{"compound": "KGaAl2SnP4", "space_group": "P63mc", "system": "temperature: 300", "method": "DFT-HSE06", "lattice thermal conductivity along the most conductive direction at 300 K from the Boltzmann transport equation with HSE06 [W/(m·K)]": 15.74, "directionally averaged lattice thermal conductivity κL of the isotopically pure crystal at 300 K from the HSE06 phonon BTE [W/(m·K)]": 11.60, "proportion of heat-carrying phonon scattering due to 4-phonon interactions at 300 K (Peierls-Boltzmann equation, HSE06 hybrid functional) [%]": 13.6, "phonon mean free path at 50% cumulative lattice thermal conductivity at 300 K (BTE, HSE06) [nm]": 36.6, "a-axis lattice thermal conductivity at 300 K (BTE, HSE06) [W/(m·K)]": 15.74, "b-axis lattice thermal conductivity at 300 K (HSE06, phonon BTE) [W/(m·K)]": 15.74}
{"compound": "VAlMg2O6", "space_group": "R3", "system": "temperature: 300, grain: 20", "method": "DFT-HSE06", "lattice thermal conductivity along the most conductive direction at 300 K from the Boltzmann transport equation with HSE06 [W/(m·K)]": 8.30, "directionally averaged lattice thermal conductivity κL of the isotopically pure crystal at 300 K from the HSE06 phonon BTE [W/(m·K)]": 8.15, "proportion of heat-carrying phonon scattering due to 4-phonon interactions at 300 K (Peierls-Boltzmann equation, HSE06 hybrid functional) [%]": 4.7, "phonon mean free path at 50% cumulative lattice thermal conductivity at 300 K (BTE, HSE06) [nm]": 31.7, "a-axis lattice thermal conductivity at 300 K (BTE, HSE06) [W/(m·K)]": 8.30, "b-axis lattice thermal conductivity at 300 K (HSE06, phonon BTE) [W/(m·K)]": 8.30}
{"compound": "3C-SiC", "space_group": "F-43m", "system": "temperature: 300", "method": "DFT-HSE06", "lattice thermal conductivity along the most conductive direction at 300 K from the Boltzmann transport equation with HSE06 [W/(m·K)]": 529.98, "directionally averaged lattice thermal conductivity κL of the isotopically pure crystal at 300 K from the HSE06 phonon BTE [W/(m·K)]": 624.58, "proportion of heat-carrying phonon scattering due to 4-phonon interactions at 300 K (Peierls-Boltzmann equation, HSE06 hybrid functional) [%]": 1.4, "phonon mean free path at 50% cumulative lattice thermal conductivity at 300 K (BTE, HSE06) [nm]": 570.5, "a-axis lattice thermal conductivity at 300 K (BTE, HSE06) [W/(m·K)]": 529.98, "b-axis lattice thermal conductivity at 300 K (HSE06, phonon BTE) [W/(m·K)]": 529.98, "experiment": "thermal conductivity 490 W/(m K) (β (3C), single crystal, 300 K)"}
{"compound": "Zn2(SeO3)F2", "space_group": "Pnma", "method": "DFT-HSE06", "lattice thermal conductivity along the most conductive direction at 300 K from the Boltzmann transport equation with HSE06 [W/(m·K)]": 3.46}
{"compound": "Ge2Ta2O9", "space_group": "R-3c", "system": "temperature: 300, grain: 20", "method": "DFT-HSE06", "lattice thermal conductivity along the most conductive direction at 300 K from the Boltzmann transport equation with HSE06 [W/(m·K)]": 9.66, "directionally averaged lattice thermal conductivity κL of the isotopically pure crystal at 300 K from the HSE06 phonon BTE [W/(m·K)]": 8.56, "proportion of heat-carrying phonon scattering due to 4-phonon interactions at 300 K (Peierls-Boltzmann equation, HSE06 hybrid functional) [%]": 5.0, "phonon mean free path at 50% cumulative lattice thermal conductivity at 300 K (BTE, HSE06) [nm]": 107.5, "a-axis lattice thermal conductivity at 300 K (BTE, HSE06) [W/(m·K)]": 7.96, "b-axis lattice thermal conductivity at 300 K (HSE06, phonon BTE) [W/(m·K)]": 7.96}
{"compound": "NpTlO4", "space_group": "P21/c", "system": "temperature: 300", "method": "DFT-HSE06", "lattice thermal conductivity along the most conductive direction at 300 K from the Boltzmann transport equation with HSE06 [W/(m·K)]": 1.05, "directionally averaged lattice thermal conductivity κL of the isotopically pure crystal at 300 K from the HSE06 phonon BTE [W/(m·K)]": 0.81, "proportion of heat-carrying phonon scattering due to 4-phonon interactions at 300 K (Peierls-Boltzmann equation, HSE06 hybrid functional) [%]": 24.5, "phonon mean free path at 50% cumulative lattice thermal conductivity at 300 K (BTE, HSE06) [nm]": 1.4, "a-axis lattice thermal conductivity at 300 K (BTE, HSE06) [W/(m·K)]": 0.32, "b-axis lattice thermal conductivity at 300 K (HSE06, phonon BTE) [W/(m·K)]": 1.05}
{"compound": "h-BN-type magnesium oxide", "system": "temperature: 300, grain: 1", "method": "DFT-HSE06", "lattice thermal conductivity along the most conductive direction at 300 K from the Boltzmann transport equation with HSE06 [W/(m·K)]": 121.82, "directionally averaged lattice thermal conductivity κL of the isotopically pure crystal at 300 K from the HSE06 phonon BTE [W/(m·K)]": 83.98, "proportion of heat-carrying phonon scattering due to 4-phonon interactions at 300 K (Peierls-Boltzmann equation, HSE06 hybrid functional) [%]": 5.0, "phonon mean free path at 50% cumulative lattice thermal conductivity at 300 K (BTE, HSE06) [nm]": 85.8, "a-axis lattice thermal conductivity at 300 K (BTE, HSE06) [W/(m·K)]": 56.09, "b-axis lattice thermal conductivity at 300 K (HSE06, phonon BTE) [W/(m·K)]": 56.09, "experiment": "MgO (Fm-3m): thermal conductivity 37 W/(m K) (ceramic, 300 K)"}
{"compound": "CuLaO2", "space_group": "P63/mmc", "system": "temperature: 300", "method": "DFT-HSE06", "lattice thermal conductivity along the most conductive direction at 300 K from the Boltzmann transport equation with HSE06 [W/(m·K)]": 19.45, "directionally averaged lattice thermal conductivity κL of the isotopically pure crystal at 300 K from the HSE06 phonon BTE [W/(m·K)]": 15.59, "proportion of heat-carrying phonon scattering due to 4-phonon interactions at 300 K (Peierls-Boltzmann equation, HSE06 hybrid functional) [%]": 9.1, "phonon mean free path at 50% cumulative lattice thermal conductivity at 300 K (BTE, HSE06) [nm]": 130.2, "a-axis lattice thermal conductivity at 300 K (BTE, HSE06) [W/(m·K)]": 13.55, "b-axis lattice thermal conductivity at 300 K (HSE06, phonon BTE) [W/(m·K)]": 13.55}
{"compound": "SnBaTeO6", "space_group": "P312", "method": "DFT-HSE06", "lattice thermal conductivity along the most conductive direction at 300 K from the Boltzmann transport equation with HSE06 [W/(m·K)]": 8.31}
{"compound": "Gd2S3-type yttrium oxide", "method": "DFT-HSE06", "lattice thermal conductivity along the most conductive direction at 300 K from the Boltzmann transport equation with HSE06 [W/(m·K)]": 4.28}
{"compound": "CdMgS2", "space_group": "P3m1", "system": "temperature: 300", "method": "DFT-HSE06", "lattice thermal conductivity along the most conductive direction at 300 K from the Boltzmann transport equation with HSE06 [W/(m·K)]": 13.19, "directionally averaged lattice thermal conductivity κL of the isotopically pure crystal at 300 K from the HSE06 phonon BTE [W/(m·K)]": 10.75, "proportion of heat-carrying phonon scattering due to 4-phonon interactions at 300 K (Peierls-Boltzmann equation, HSE06 hybrid functional) [%]": 17.3, "phonon mean free path at 50% cumulative lattice thermal conductivity at 300 K (BTE, HSE06) [nm]": 52.8, "a-axis lattice thermal conductivity at 300 K (BTE, HSE06) [W/(m·K)]": 13.19, "b-axis lattice thermal conductivity at 300 K (HSE06, phonon BTE) [W/(m·K)]": 13.19}
{"compound": "Ga3Co3O8", "space_group": "R-3m", "system": "temperature: 300", "method": "DFT-HSE06", "remark": "without scattering by spins", "lattice thermal conductivity along the most conductive direction at 300 K from the Boltzmann transport equation with HSE06 [W/(m·K)]": 30.23, "directionally averaged lattice thermal conductivity κL of the isotopically pure crystal at 300 K from the HSE06 phonon BTE [W/(m·K)]": 29.31, "a-axis lattice thermal conductivity at 300 K (BTE, HSE06) [W/(m·K)]": 28.58, "b-axis lattice thermal conductivity at 300 K (HSE06, phonon BTE) [W/(m·K)]": 28.58, "lattice thermal cond. κ_latt ∥ c (T = 300 K, HSE06, Boltzmann eq.) [W/(m·K)]": 30.23}
{"compound": "La2SO10Se2", "space_group": "C2/c", "system": "temperature: 300", "method": "DFT-HSE06", "lattice thermal conductivity along the most conductive direction at 300 K from the Boltzmann transport equation with HSE06 [W/(m·K)]": 1.35, "directionally averaged lattice thermal conductivity κL of the isotopically pure crystal at 300 K from the HSE06 phonon BTE [W/(m·K)]": 1.15, "proportion of heat-carrying phonon scattering due to 4-phonon interactions at 300 K (Peierls-Boltzmann equation, HSE06 hybrid functional) [%]": 8.7, "phonon mean free path at 50% cumulative lattice thermal conductivity at 300 K (BTE, HSE06) [nm]": 8.2, "a-axis lattice thermal conductivity at 300 K (BTE, HSE06) [W/(m·K)]": 1.04, "b-axis lattice thermal conductivity at 300 K (HSE06, phonon BTE) [W/(m·K)]": 1.35}
{"compound": "CuCdPt2O6", "space_group": "Cmmm", "system": "temperature: 300", "method": "DFT-HSE06", "remark": "without scattering by spins, k-mesh untested", "lattice thermal conductivity along the most conductive direction at 300 K from the Boltzmann transport equation with HSE06 [W/(m·K)]": 53.93, "directionally averaged lattice thermal conductivity κL of the isotopically pure crystal at 300 K from the HSE06 phonon BTE [W/(m·K)]": 35.67, "a-axis lattice thermal conductivity at 300 K (BTE, HSE06) [W/(m·K)]": 28.35, "b-axis lattice thermal conductivity at 300 K (HSE06, phonon BTE) [W/(m·K)]": 21.80, "lattice thermal cond. κ_latt ∥ c (T = 300 K, HSE06, Boltzmann eq.) [W/(m·K)]": 53.93}
{"compound": "AgInSi2As4", "space_group": "I-4", "system": "temperature: 300, grain: 50", "method": "DFT-HSE06", "lattice thermal conductivity along the most conductive direction at 300 K from the Boltzmann transport equation with HSE06 [W/(m·K)]": 8.06, "directionally averaged lattice thermal conductivity κL of the isotopically pure crystal at 300 K from the HSE06 phonon BTE [W/(m·K)]": 7.62, "proportion of heat-carrying phonon scattering due to 4-phonon interactions at 300 K (Peierls-Boltzmann equation, HSE06 hybrid functional) [%]": 14.7, "phonon mean free path at 50% cumulative lattice thermal conductivity at 300 K (BTE, HSE06) [nm]": 189.5, "a-axis lattice thermal conductivity at 300 K (BTE, HSE06) [W/(m·K)]": 8.06, "b-axis lattice thermal conductivity at 300 K (HSE06, phonon BTE) [W/(m·K)]": 8.06}
{"compound": "HfRbCsO3", "space_group": "P21/m", "system": "temperature: 300", "method": "DFT-HSE06", "lattice thermal conductivity along the most conductive direction at 300 K from the Boltzmann transport equation with HSE06 [W/(m·K)]": 2.15, "directionally averaged lattice thermal conductivity κL of the isotopically pure crystal at 300 K from the HSE06 phonon BTE [W/(m·K)]": 1.21, "proportion of heat-carrying phonon scattering due to 4-phonon interactions at 300 K (Peierls-Boltzmann equation, HSE06 hybrid functional) [%]": 21.0, "phonon mean free path at 50% cumulative lattice thermal conductivity at 300 K (BTE, HSE06) [nm]": 2.7, "a-axis lattice thermal conductivity at 300 K (BTE, HSE06) [W/(m·K)]": 0.70, "b-axis lattice thermal conductivity at 300 K (HSE06, phonon BTE) [W/(m·K)]": 2.15}
{"compound": "Ga2HgSiP4", "space_group": "Pmn21", "system": "temperature: 300, grain: 50", "method": "DFT-HSE06", "lattice thermal conductivity along the most conductive direction at 300 K from the Boltzmann transport equation with HSE06 [W/(m·K)]": 13.54, "directionally averaged lattice thermal conductivity κL of the isotopically pure crystal at 300 K from the HSE06 phonon BTE [W/(m·K)]": 12.20, "proportion of heat-carrying phonon scattering due to 4-phonon interactions at 300 K (Peierls-Boltzmann equation, HSE06 hybrid functional) [%]": 10.4, "phonon mean free path at 50% cumulative lattice thermal conductivity at 300 K (BTE, HSE06) [nm]": 553.7, "a-axis lattice thermal conductivity at 300 K (BTE, HSE06) [W/(m·K)]": 13.54, "b-axis lattice thermal conductivity at 300 K (HSE06, phonon BTE) [W/(m·K)]": 10.17}
{"compound": "CsCuPTe2Se", "space_group": "P21/c", "method": "DFT-HSE06", "lattice thermal conductivity along the most conductive direction at 300 K from the Boltzmann transport equation with HSE06 [W/(m·K)]": 0.77}
{"compound": "MgP4 (magnesium tetraphosphide)", "space_group": "P21/c", "method": "DFT-HSE06", "lattice thermal conductivity along the most conductive direction at 300 K from the Boltzmann transport equation with HSE06 [W/(m·K)]": 9.36}
{"compound": "CdInPS", "space_group": "Pmn21", "system": "temperature: 300", "method": "DFT-HSE06", "lattice thermal conductivity along the most conductive direction at 300 K from the Boltzmann transport equation with HSE06 [W/(m·K)]": 18.99, "directionally averaged lattice thermal conductivity κL of the isotopically pure crystal at 300 K from the HSE06 phonon BTE [W/(m·K)]": 17.80, "proportion of heat-carrying phonon scattering due to 4-phonon interactions at 300 K (Peierls-Boltzmann equation, HSE06 hybrid functional) [%]": 20.3, "phonon mean free path at 50% cumulative lattice thermal conductivity at 300 K (BTE, HSE06) [nm]": 288.8, "a-axis lattice thermal conductivity at 300 K (BTE, HSE06) [W/(m·K)]": 18.99, "b-axis lattice thermal conductivity at 300 K (HSE06, phonon BTE) [W/(m·K)]": 15.00}
{"compound": "PdGe2O6", "space_group": "P42/mnm", "system": "temperature: 300", "method": "DFT-HSE06", "lattice thermal conductivity along the most conductive direction at 300 K from the Boltzmann transport equation with HSE06 [W/(m·K)]": 54.68, "directionally averaged lattice thermal conductivity κL of the isotopically pure crystal at 300 K from the HSE06 phonon BTE [W/(m·K)]": 45.27, "proportion of heat-carrying phonon scattering due to 4-phonon interactions at 300 K (Peierls-Boltzmann equation, HSE06 hybrid functional) [%]": 3.5, "phonon mean free path at 50% cumulative lattice thermal conductivity at 300 K (BTE, HSE06) [nm]": 82.1, "a-axis lattice thermal conductivity at 300 K (BTE, HSE06) [W/(m·K)]": 36.00, "b-axis lattice thermal conductivity at 300 K (HSE06, phonon BTE) [W/(m·K)]": 36.00}
{"compound": "CdMg3O4", "space_group": "Pmn21", "method": "DFT-HSE06", "lattice thermal conductivity along the most conductive direction at 300 K from the Boltzmann transport equation with HSE06 [W/(m·K)]": 25.71}
{"compound": "KMgAlAs2", "space_group": "P2/m", "system": "temperature: 300", "method": "DFT-HSE06", "lattice thermal conductivity along the most conductive direction at 300 K from the Boltzmann transport equation with HSE06 [W/(m·K)]": 6.45, "directionally averaged lattice thermal conductivity κL of the isotopically pure crystal at 300 K from the HSE06 phonon BTE [W/(m·K)]": 4.38, "proportion of heat-carrying phonon scattering due to 4-phonon interactions at 300 K (Peierls-Boltzmann equation, HSE06 hybrid functional) [%]": 12.6, "phonon mean free path at 50% cumulative lattice thermal conductivity at 300 K (BTE, HSE06) [nm]": 26.4, "a-axis lattice thermal conductivity at 300 K (BTE, HSE06) [W/(m·K)]": 4.77, "b-axis lattice thermal conductivity at 300 K (HSE06, phonon BTE) [W/(m·K)]": 6.45}
{"compound": "NbBO4", "space_group": "I41/amd", "system": "temperature: 300", "method": "DFT-HSE06", "lattice thermal conductivity along the most conductive direction at 300 K from the Boltzmann transport equation with HSE06 [W/(m·K)]": 49.45, "directionally averaged lattice thermal conductivity κL of the isotopically pure crystal at 300 K from the HSE06 phonon BTE [W/(m·K)]": 40.69, "proportion of heat-carrying phonon scattering due to 4-phonon interactions at 300 K (Peierls-Boltzmann equation, HSE06 hybrid functional) [%]": 2.5, "phonon mean free path at 50% cumulative lattice thermal conductivity at 300 K (BTE, HSE06) [nm]": 109.5, "a-axis lattice thermal conductivity at 300 K (BTE, HSE06) [W/(m·K)]": 36.02, "b-axis lattice thermal conductivity at 300 K (HSE06, phonon BTE) [W/(m·K)]": 36.02}
{"compound": "cubic potassium tantalate", "system": "temperature: 300", "method": "DFT-HSE06", "lattice thermal conductivity along the most conductive direction at 300 K from the Boltzmann transport equation with HSE06 [W/(m·K)]": 6.57, "directionally averaged lattice thermal conductivity κL of the isotopically pure crystal at 300 K from the HSE06 phonon BTE [W/(m·K)]": 6.60, "proportion of heat-carrying phonon scattering due to 4-phonon interactions at 300 K (Peierls-Boltzmann equation, HSE06 hybrid functional) [%]": 31.9, "phonon mean free path at 50% cumulative lattice thermal conductivity at 300 K (BTE, HSE06) [nm]": 3.5, "a-axis lattice thermal conductivity at 300 K (BTE, HSE06) [W/(m·K)]": 6.57, "b-axis lattice thermal conductivity at 300 K (HSE06, phonon BTE) [W/(m·K)]": 6.57, "experiment": "thermal conductivity 13.4 W/(m K) (300 K, 3-omega)"}
{"compound": "Cu3GeTa2NbO11", "space_group": "C2/c", "system": "temperature: 300", "method": "DFT-HSE06", "lattice thermal conductivity along the most conductive direction at 300 K from the Boltzmann transport equation with HSE06 [W/(m·K)]": 2.84, "directionally averaged lattice thermal conductivity κL of the isotopically pure crystal at 300 K from the HSE06 phonon BTE [W/(m·K)]": 2.13, "proportion of heat-carrying phonon scattering due to 4-phonon interactions at 300 K (Peierls-Boltzmann equation, HSE06 hybrid functional) [%]": 22.0, "phonon mean free path at 50% cumulative lattice thermal conductivity at 300 K (BTE, HSE06) [nm]": 5.5, "a-axis lattice thermal conductivity at 300 K (BTE, HSE06) [W/(m·K)]": 1.84, "b-axis lattice thermal conductivity at 300 K (HSE06, phonon BTE) [W/(m·K)]": 1.67}
{"compound": "LaAlO3 (lanthanum aluminate)", "space_group": "Imma", "system": "temperature: 300, grain: 20", "method": "DFT-HSE06", "lattice thermal conductivity along the most conductive direction at 300 K from the Boltzmann transport equation with HSE06 [W/(m·K)]": 10.42, "directionally averaged lattice thermal conductivity κL of the isotopically pure crystal at 300 K from the HSE06 phonon BTE [W/(m·K)]": 9.79, "proportion of heat-carrying phonon scattering due to 4-phonon interactions at 300 K (Peierls-Boltzmann equation, HSE06 hybrid functional) [%]": 9.7, "phonon mean free path at 50% cumulative lattice thermal conductivity at 300 K (BTE, HSE06) [nm]": 4.4, "a-axis lattice thermal conductivity at 300 K (BTE, HSE06) [W/(m·K)]": 10.42, "b-axis lattice thermal conductivity at 300 K (HSE06, phonon BTE) [W/(m·K)]": 8.53, "experiment": "LaAlO3 (R-3c): thermal conductivity 11.5 W/(m K) (295 K, dc heated bar)"}
{"compound": "NiGeO3", "space_group": "C2/m", "system": "temperature: 300", "method": "DFT-HSE06", "remark": "without scattering by spins", "lattice thermal conductivity along the most conductive direction at 300 K from the Boltzmann transport equation with HSE06 [W/(m·K)]": 32.21, "directionally averaged lattice thermal conductivity κL of the isotopically pure crystal at 300 K from the HSE06 phonon BTE [W/(m·K)]": 21.72, "a-axis lattice thermal conductivity at 300 K (BTE, HSE06) [W/(m·K)]": 10.57, "b-axis lattice thermal conductivity at 300 K (HSE06, phonon BTE) [W/(m·K)]": 32.21, "lattice thermal cond. κ_latt ∥ c (T = 300 K, HSE06, Boltzmann eq.) [W/(m·K)]": 21.11}
{"compound": "NiRaO3", "space_group": "P63/mmc", "system": "temperature: 300", "method": "DFT-HSE06", "lattice thermal conductivity along the most conductive direction at 300 K from the Boltzmann transport equation with HSE06 [W/(m·K)]": 56.98, "directionally averaged lattice thermal conductivity κL of the isotopically pure crystal at 300 K from the HSE06 phonon BTE [W/(m·K)]": 22.07, "proportion of heat-carrying phonon scattering due to 4-phonon interactions at 300 K (Peierls-Boltzmann equation, HSE06 hybrid functional) [%]": 14.5, "phonon mean free path at 50% cumulative lattice thermal conductivity at 300 K (BTE, HSE06) [nm]": 33.8, "a-axis lattice thermal conductivity at 300 K (BTE, HSE06) [W/(m·K)]": 1.78, "b-axis lattice thermal conductivity at 300 K (HSE06, phonon BTE) [W/(m·K)]": 1.78}
{"compound": "CuBe2BS4", "space_group": "I-42m", "system": "temperature: 300", "method": "DFT-HSE06", "lattice thermal conductivity along the most conductive direction at 300 K from the Boltzmann transport equation with HSE06 [W/(m·K)]": 22.31, "directionally averaged lattice thermal conductivity κL of the isotopically pure crystal at 300 K from the HSE06 phonon BTE [W/(m·K)]": 21.66, "proportion of heat-carrying phonon scattering due to 4-phonon interactions at 300 K (Peierls-Boltzmann equation, HSE06 hybrid functional) [%]": 6.0, "phonon mean free path at 50% cumulative lattice thermal conductivity at 300 K (BTE, HSE06) [nm]": 202.4, "a-axis lattice thermal conductivity at 300 K (BTE, HSE06) [W/(m·K)]": 20.72, "b-axis lattice thermal conductivity at 300 K (HSE06, phonon BTE) [W/(m·K)]": 20.72}
{"compound": "AlCo4LiO8", "space_group": "F-43m", "system": "temperature: 300", "method": "DFT-HSE06", "lattice thermal conductivity along the most conductive direction at 300 K from the Boltzmann transport equation with HSE06 [W/(m·K)]": 77.49, "directionally averaged lattice thermal conductivity κL of the isotopically pure crystal at 300 K from the HSE06 phonon BTE [W/(m·K)]": 78.24, "proportion of heat-carrying phonon scattering due to 4-phonon interactions at 300 K (Peierls-Boltzmann equation, HSE06 hybrid functional) [%]": 1.4, "phonon mean free path at 50% cumulative lattice thermal conductivity at 300 K (BTE, HSE06) [nm]": 289.4, "a-axis lattice thermal conductivity at 300 K (BTE, HSE06) [W/(m·K)]": 77.49, "b-axis lattice thermal conductivity at 300 K (HSE06, phonon BTE) [W/(m·K)]": 77.49}
{"compound": "Nb3TaLi4O12", "space_group": "R3", "method": "DFT-HSE06", "lattice thermal conductivity along the most conductive direction at 300 K from the Boltzmann transport equation with HSE06 [W/(m·K)]": 3.50}